With PET-OMAD-S (machine-learned potential), we obtain for Rh on the Si site in ThSi2-type YSi2 (1-in-20 replacement) a substitutional energy of -2.52 eV. With r2SCAN+D3(BJ), we obtain for S on the I site (site 2 of 8) in 8H-CdI2 (P3m1) (1-in-24 replacement) a net μ_spin per cell of 1 μB and a maximum site-projected spin moment of 0.602 μB. Calculations on a neutral Mg interstitial in Mg2 O1 S1 (Pmmn) (32-atom supercell) with DFT (LDA) (remark: doubtful) yield a net μ_spin per cell of 0.000 μB. Calculations on Mo4 Nb4 W3 (1 1 0) (C2/m) (13.3 Å thick) with SOGGA (remark: doubtful: it includes the strain energy of another functional's geometry) yield an E_surf of 3.36 J/m2. Calculations on Ge1 Mn5 (1 0 0) (Cmmm) (3.7 Å thick) with PBEsol+DMFT yield a max. long-lived d moment (PM state) of 3.192 μB and a largest instantaneous d-shell magnetic moment of 3.437 μB. With DFT-PBEsol, we obtain for Ir2RhSn4 (P1) a density ρ of 11.60 g cm⁻³, a mean NN distance of 2.662 Å, a mean Rh–neighbor distance (8 nearest neighbors) of 2.750 Å and a mean Ir–neighbor distance (8 nearest neighbors) of 2.743 Å. Calculations on As1 Sn3 Te2 (C2/m) with DFT (LDA) yield an electronic DOS in a window of about ±0.2 eV centered on the Fermi energy of 0.506 states/eV per atom. Calculations on La7 Zr1 (Fm-3m) with DFT (LDA) yield an electronic DOS in a window of about ±0.4 eV centered on the Fermi energy of 1.653 states/eV per atom. Calculations on BaGe7P12 (R-3) with DFT-PBEsol (remark: doubtful) yield a mean clamped-ion dielectric constant of 14.21 and a polarization-averaged long-wavelength refractive index of 3.769. Calculations on F2 Ni1 Pt1 (11-20) (R-3m) (7.0 Å thick) with DFT-HSE06 yield a maximum site-projected spin moment of 1.779 μB. Measurements on undoped CaMoO4 (tetragonal scheelite, I41/a) find a band gap of 4.5 eV (single crystal, optical absorption). Calculations on Ir on the Ca site in scheelite-type CaMoO4 (1-in-8 replacement) with DFT-HSE06 yield a calculated max. energy gap near E_F of 2.487 eV, a calculated electronic gap between occupied and empty levels of 2.487 eV, a net μ_spin per cell of 3 μB and a maximum site-projected spin moment of 2.301 μB. Calculations on a slab cut parallel to the (110) plane of Au1 Bi1 Pd2 (t ≈ 9 Å, outermost Au atoms replaced with Ag) with DFT-r2SCAN (remark: doubtful) yield an electronic DOS in a window of about ±0.2 eV centered on the Fermi energy of 0.423 states/eV per atom. With DFT-PBEsol, we obtain for NbSeO5 (P1) a calculated max. energy gap near E_F of 2.731 eV and a calculated electronic gap between occupied and empty levels of 2.731 eV. With DFT-r2SCAN, we obtain for a slab cut parallel to the (110) plane of Ge1 Pt1 Ru3 Si3 (t ≈ 11 Å, outermost Si atoms replaced with Pb) a calculated E_g of 0.00 eV. Calculations on P on the Se site in fischesserite (Ag3AuSe2) (1-in-8 replacement) with PET-OMAD-S (machine-learned potential) yield a substitutional energy of 0.71 eV. Calculations on a neutral interstitial H atom in Ba1 O8 Si2 U1 (Cmcm) (24-atom supercell) with DFT-PBEsol yield a net μ_spin per cell of 1 μB. With DFT-HSE06, we obtain for Cu1 Rh2 W1 (1 0 0) (I4/mmm) (3.9 Å thick) a work function of 4.96 eV. With DFT-r2SCAN, we obtain for a slab cut parallel to the (001) plane of V2 W5 (around 14 Å thick, {310} surface in the parent cubic setting, substitutional Mo on the outermost W sites) a calculated E_g of 0.00 eV. Calculations on Pd1 Sc6 Si2 (10-10) (P-62m) (12.6 Å thick) with DFT-r2SCAN yield a work function of 2.86 eV. Calculations on ordered Al0.5Ga0.5SnTe (P2/m) with HSE06+D3(BJ) (remark: doubtful) yield a calculated E_g of 0.21 eV. With DFT-HSE06, we obtain for the (001) surface of Cd3O2Cl2 (P21/c) (8.9 Å film) a calculated E_g of 3.09 eV. Calculations on Ga on the Pt site (next to 3 Se and 3 Te) in ordered PtSe1.2Te0.8 (P-3m1) (1-in-20 replacement) with TM yield an electronic DOS in a window of about ±0.4 eV centered on the Fermi energy of 0.317 states/eV per atom. With vdW-DF3-opt1, we obtain for O substituting for N (site 4 of 4) in Ta7NbN4 (P3m1) (1 in 16) an electronic DOS in a window of about ±0.4 eV centered on the Fermi energy of 0.442 states/eV per atom. With r2SCAN+D3(BJ), we obtain for a neutral As vacancy (6-fold site) in Ca2CdAs2 (Cmc21) (30-atom cell, from the pure elements) (remark: doubtful: it includes the strain energy of another functional's geometry) a defect formation energy of 2.92 eV.